DFT-r2SCAN run on Ba2CrNbO6 (space group Fm-3m) (remark: not the ground state) finished: a = 8.054 Å, density = 6.555 g cm⁻³, average nearest-neighbor distance ⟨dNN⟩ = 2.174 Å, mean bond length at the O site for 2-fold coordination = 2.013 Å; vs expt.: a = 8.055 Å (powder, Rietveld refinement)
DFT (LDA) run on La3LuO6 (space group P3m1) finished: average volume per atom = 14.7 Å³ per atom
N12 run on ordered Ti0.5Zr0.5VSi (space group I4mm) finished: average volume per atom = 15.1 Å³ per atom
DFT-r2SCAN run on AuCu (space group Pm-3m) finished: a = 3.072 Å, density = 14.92 g cm⁻³, average nearest-neighbor distance ⟨dNN⟩ = 2.661 Å; vs expt.: AuCu (tetra-auricupride, P4/mmm): density 15.03 g/cm³
DFT-r2SCAN run on Ge3SeS5 (space group P3m1) (remark: doubtful: it includes the strain energy of another functional's geometry) finished: enthalpy of formation = -0.25 eV per atom
DFT-r2SCAN run on ordered In0.5Al0.5P (space group P-4m2), +3% biaxial strain in the (001) plane (remark: without LO-TO splitting) finished: ω_max(Γ) = 395 1/cm
PET-MAD-S 1.6 (machine-learned potential) run on BeZnSnSiP4 (space group I-4) finished: average volume per atom = 19.5 Å³ per atom
DFT-r2SCAN run on Pt5InSi (space group P4/mmm) finished: enthalpy of formation = -0.60 eV per atom
TASK run on ordered W0.75Mo0.25Se2 (space group P-6m2), +2.4% biaxial strain in the (0001) plane finished: calculated electronic band gap = 0.69 eV
DFT-PBEsol run on TiIr2Cu (space group I4/mmm) (remark: without LO-TO splitting) finished: ω_max(Γ) = 250 1/cm
WC run on Mg6GeO8 (space group Fm-3m) finished: hole effective mass mh* harmonically averaged over directions = 1.130 m_0
DFT-PBEsol run on GdScO3 (space group Pnma), +3% uniaxial strain along [100] finished: magnetization M = 1.40 μ_B/atom
PET-OMat-S (machine-learned potential) run on LiNbRhTl (space group F-43m) (remark: without LO-TO splitting) finished: ω_max(Γ) = 374 1/cm
DFT-r2SCAN run on Rb2KTcO4 (space group I-4), at 7.5 GPa (remark: without LO-TO splitting) finished: ω_max(Γ) = 836 1/cm
DFT-r2SCAN run on La2Ru3Fe (space group R-3m) (remark: doubtful) finished: enthalpy of formation = -0.10 eV per atom
DFT-PBEsol run on RuAl2 (space group I4/mmm) finished: bulk modulus = 179 GPa
WC run on zinc peroxide (space group Pa-3), -4.5% biaxial strain in the (001) plane finished: calculated direct band gap = 2.244 eV
PBEsol+SOC run on MnHfBr6 (space group R-3) finished: magnetization M = 0.62 μ_B/atom
optB88-vdW run on YNi4Ge (space group Cmmm) finished: mean density of states in a window of roughly ±0.2 eV centred on EF = 0.641 states/eV per atom
DFT (LDA) run on Pb4CGe3 (space group Amm2) finished: enthalpy of formation = 0.50 eV per atom
DFT-r2SCAN run on ordered In0.25Ga0.75N (space group Amm2) finished: average volume per atom = 12.4 Å³ per atom
DFT-PBEsol run on BaNi3Li2 (space group P6/mmm) finished: elastic constant C33 = 114.6 GPa, elastic constant C44 = 16.86 GPa, direction-averaged Drude plasma frequency = 3.093 eV, Drude plasma frequency for light polarized in the basal plane = 3.356 eV, Drude plasma frequency for light polarized along c = 2.486 eV, ρ0λ averaged over transport directions = 18.72 10⁻¹⁶ Ω m²
DFT-r2SCAN run on MgNi5 (space group Cmmm) finished: average volume per atom = 11.3 Å³ per atom
DFT-r2SCAN run on lead hafnate (space group R3c) finished: enthalpy of formation = -2.76 eV per atom
SevenNet-0 (machine-learned potential) run on La2CoCuC (space group P4/mmm) finished: elastic constant C44 = 10.83 GPa, polycrystalline Poisson's ratio ν (Hill average) = 0.345, longitudinal wave speed cL in a polycrystal = 4.080 km/s, aggregate shear-wave velocity VS = 1.982 km/s, elastic Debye temperature θD = 241.9 K
DFT-PBEsol run on HfZr3C (space group Pm-3m) finished: enthalpy of formation = -0.27 eV per atom
DFT-PBEsol run on RbCdP (space group P-6m2) finished: lowest q = 0 optical phonon frequency ν_opt (minus sign if imaginary) = 68.82 1/cm
DFT (LDA) run on Sc4Al3 (space group P6/mmm) finished: enthalpy of formation = -0.36 eV per atom
DFT-HSE06 run on Cd3PCl3 (space group Pm) finished: enthalpy of formation = -0.86 eV per atom
DFT-PBEsol run on Au3NbSeS2Te (space group Cm) (remark: doubtful) finished: mean high-frequency relative permittivity = 8.994, n∞ (orientational average) = 2.999
DFT-r2SCAN run on Co5Pt (space group Cmmm) finished: bulk modulus = 209 GPa
GFN1-xTB (tight binding) run on Cu2ZnI4 (space group P-42m) finished: bulk modulus = 25 GPa